Sc2PdCuAl4 in Amm2, orthorhombic was studied in MACE-MPA-0 (machine-learned potential), where its volume equals 17.0 Å³/atom.
Zr3TiCo2Ni2Ge4 in Pm, monoclinic was studied in r²SCAN, where its volume equals 15.0 Å³/atom.
CsNdS2 in R-3m, rhombohedral was studied in MACE-MPA-0 (machine-learned potential), where its volume equals 31.8 Å³/atom.
Within r²SCAN+D3(BJ)-ATM, ordered In0.6Al0.4Sb in Imm2, orthorhombic is found to have a volume of 32.3 Å³/atom.
Within PET-OMAD-S (machine-learned potential), Hf3Ir3GaGe2 in P-62m, hexagonal is found to have a volume of 16.1 Å³/atom.
Within r²SCAN, KYSiSe3S in P21 is found to have a volume of 27.3 Å³/atom.
hafnium disulphide in Fd-3m, cubic was studied in GGA-PBEsol, where its volume equals 22.2 Å³/atom.
BaPb2Nb2O8 in R3m was studied in TM, where its volume equals 16.5 Å³/atom.
Within PET-OMat-S (machine-learned potential), PtNi3Ge2Si2 in P4mm, tetragonal is found to have a volume of 13.3 Å³/atom.
As measured, CaAuP (P63/mmc) has a volume of 20.47 Å³/atom (diffraction). Within GGA-PBEsol, CaAuP in P63/mmc is found to have a volume of 20.3 Å³/atom.
Within PET-MAD-S 1.6 (machine-learned potential), Ga4SeS3Te2 in Cm, monoclinic is found to have a volume of 26.7 Å³/atom.
CaRu2CP in Cmcm, orthorhombic was studied in r²SCAN, where its volume equals 14.7 Å³/atom.
Within PET-OMat-S (machine-learned potential), Sc4NiCu3 in P4/mmm is found to have a volume of 16.8 Å³/atom.
Within HSE, Ca2Cu4SiAs3 in P-4m2, tetragonal is found to have a volume of 17.4 Å³/atom.
Mg2InRu3Co6C3 in C2/m was studied in PET-OMat-S (machine-learned potential), where its volume equals 11.8 Å³/atom.
Within r²SCAN, CdZn2S2Te in P3m1, trigonal is found to have a volume of 24.4 Å³/atom.
Within GGA-PBEsol, CoPt3Ni4 in C2, monoclinic (remark: doubtful: it relaxed to a cell whose proportions differ from the given one's by over 8%) is found to have a volume of 12.3 Å³/atom.
Within GGA-PBEsol, Ta5Pd in P-1, triclinic is found to have a volume of 17.2 Å³/atom.
La8SiGeP4Se2 in P-1 was studied in GGA-PBEsol, where its volume equals 27.5 Å³/atom.
Within HSE, PdAu6In in Fmmm, orthorhombic is found to have a volume of 17.6 Å³/atom.
When Li2S (Fm-3m) is measured, the volume is 15.62 Å³/atom (diffraction). Within DFT-LDA, lithium sulphide in P63/mmc, hexagonal is found to have a volume of 15.1 Å³/atom.
BiInS3 in Pnma, orthorhombic was studied in r²SCAN, where its volume equals 24.5 Å³/atom.
Within r²SCAN, MgLaPd2Al in P4/nmm, tetragonal is found to have a volume of 20.7 Å³/atom.
AuAsTe in C2/m, monoclinic was studied in GGA-PBEsol, where its volume equals 24.4 Å³/atom.
Within GGA-PBEsol, Sb3Te2 in R-3m, rhombohedral is found to have a volume of 30.3 Å³/atom.
SrLa2SnO6 in P21/c, monoclinic was studied in HSE, where its volume equals 15.7 Å³/atom.
Within GGA-PBEsol, LaZnAs2 in P4/nmm, tetragonal is found to have a volume of 21.1 Å³/atom.
Within GGA-PBEsol, Sc3CuO6 in P-1, triclinic is found to have a volume of 10.7 Å³/atom.
Within HSE, NbCo3C4 in Pm-3m, cubic is found to have a volume of 8.8 Å³/atom.
Within HSE, Mg3Hg2STe4 in Cm, monoclinic is found to have a volume of 32.1 Å³/atom.
Within HSE, Ga2Al8P4Sb5As in C2, monoclinic is found to have a volume of 24.8 Å³/atom.
In the lab, WN2 (R-3m) shows a volume of 13.18 Å³/atom (diffraction). Within GGA-PBEsol, tungsten dinitride in P6422, hexagonal is found to have a volume of 20.8 Å³/atom.